PET-OMat-S (machine-learned potential) run on NbP (niobium monophosphide) (I41md), ε_biax = -0.5% in the (001) plane finished: volume = 16.1 Å^3/atom
r²SCAN run on TaVMoO8 (P1), P1 order with 80% unlike pairs (remark: doubtful: the cells may differ in a second way, such as a distortion that only some of them made, so their differences needn't come from the stated change) finished: energy relative to the Cm ordering = -0.886 meV/atom
MACE-MPA-0 (machine-learned potential) run on MoN2Ru2Zr (P4mm), under an applied pressure of 2 GPa (remark: doubtful: it relaxed to a cell whose proportions differ from the given one's by over 8%) finished: volume = 12.8 Å^3/atom
BLYP run on Bi2SnSr (I4/mmm), uniaxial strain ε = +0.8% along [110] (remark: doubtful: it relaxed to a cell whose proportions differ from the given one's by over 8%) finished: density of states within about 0.2 eV of the Fermi energy = 0.436 states/eV per atom, strain energy = 0.179 meV/atom, uniaxial stress σ (positive in tension) = 0.212 GPa
r²SCAN run on Cu2In3 (C2/m), under an applied pressure of 2.5 GPa finished: density of states within about 0.2 eV of the Fermi energy = 0.332 states/eV per atom
LDA run on HfSi (Cmmm) finished: lowest zone-centre optic mode frequency (negative when imaginary) = 90.20 cm-1
PET-OMat-S (machine-learned potential) run on Cd2S3SeZn2 (P3m1) finished: E_form = -0.69 eV atom⁻¹
vdW-DF-cx run on cubic CaO6Sr2W, under an applied pressure of 6 GPa finished: volume = 13.5 Å^3/atom; vs lab value: CaO6Sr2W (P21/c) at ambient pressure: volume = 13.84 Å³/atom (293 K, diffraction)
revPBE run on ordered Si0.5Ge0.5 (P63/mmc) finished: mean magnitude of the group velocity on the Fermi surface = 11.97 10⁵ m/s
SevenNet-l3i5 (machine-learned potential) run on Mn3FeNi12 (P4/mmm), +4.5% biaxial strain in the (001) plane finished: volume = 11.5 Å^3/atom
r²SCAN run on ordered Ga0.5Al0.5As (P3m1), ε_biax = +1.2% in the (0001) plane finished: average electron effective mass = 0.15 m_e
GFN1-xTB (tight binding) run on In5N6Sc (Cm) finished: lowest zone-centre optic mode frequency (negative when imaginary) = 60.02 cm-1